Calculated properties

| Formula | Space group | System | experimental value | Functional | Theoretical band gap [eV] |
|---|---|---|---|---|---|
| TaON | Pca21 | - | TaON (P21/c): band gap = 2.5 eV | hybrid DFT (HSE06) | 2.92 |
| Ag2BaS4Si | I-42m, #121 | - | band gap = 2.2 eV (tetragonal) | hybrid DFT (HSE06) | 2.04 |
| antifluorite potassium telluride | - | - | - | r²SCAN+rVV10 | 2.54 |
| Ag5BiSe4 | Cmc21 | - | - | hybrid DFT (HSE06) | 0.83 |
| Lu2O6RbTa | P2_1, #4 | - | - | r²SCAN+rVV10 | 4.50 |
| KN4O2Re3 | Amm2, #38 | - | - | hybrid DFT (HSE06) | 1.14 |
| CsAl(CN2)2 | I4/mcm | - | - | r²SCAN+rVV10 | 3.82 |
| PbTe3Tl4 | I4/mcm, #140 | - | band gap = 0.19 eV (tetragonal, single crystal, ellipsometry / UV-vis diffuse reflectance) | hybrid DFT (HSE06) | 0.37 |
| MnCo4Ni | P-6 | - | - | DFT (r2SCAN) | 0.00 |
| FeHIn2O5 | C2/c, #15 | - | - | r²SCAN+rVV10 | 1.50 |
| GaLi4NaS4 | I-4, #82 | - | - | HSEsol | 3.86 |
| AlB2-type TiB2 | P6/mmm | - | band gap = 0 eV (a metal, no gap) | r²SCAN+rVV10 | 0.00 |
| MnO5Sr4 | Cmcm, #63 | - | - | DFT (r2SCAN) | 0.00 |
| HgIBr | Cmc21 | - | HgIBr (alloy, Cmc21): band gap = 2.7 eV (approximate absorption edge from UV-vis diffuse reflectance) | hybrid DFT (HSE06) | 2.94 |
| Al2Li3O12P3 | P1, #1 | - | - | DD-r²SCANH | 9.90 |
| LiSn2Te3 | R-3m, #166 | spin polarization neglected | - | DFT (r2SCAN) | 0.00 |